Computed values

1. TiNbS3Se (P3m1): DFT-LDA (remark: doubtful: it includes the strain energy of another functional's geometry) ΔHf -1.2 eV per atom
2. SnZrSi2O8 (Immm), under biaxial strain of -4.5% in the (001) plane: HSE06@PBE calculated electronic band gap 5.5 eV
3. rock-salt niobium(IV) carbide: SCAN mean atomic volume 11 Å3/atom; vs expt.: volume = 11.16 Å³/atom (diffraction)
4. Al4NiPt (I422): EAM (force field) (remark: without LO-TO splitting) highest phonon wavenumber at q = 0 (without LO–TO splitting) 284 cm^-1
5. Zn4CdMg3O8 (Pm), under biaxial strain of +1.2% in the (001) plane: DFT (r2SCAN) mean atomic volume 12 Å3/atom
6. Ta7TiC8 (Pmmm), +1.6% biaxial strain in the (001) plane: DFT (PBE) a 3.205 Å, unit-cell parameter b 4.543 Å, c-axis lattice parameter 12.50 Å, density 12.87 g/cm^3, nearest-neighbor distance averaged over all atoms 2.234 Å, minimum first-shell coordination distance d_min of C 2.219 Å
7. wurtzite AlN (P63mc), +2.4% uniaxial strain along [0001], other dimensions held: DFT (PBEsol) elastic strain energy 6.555 meV per atom, longitudinal stress in uniaxial tension (+) or compression (−) 8.526 GPa
8. Al2YLaO6 (P4/mmm): MACE-MPA-0 (machine-learned potential) ΔHf -3.4 eV per atom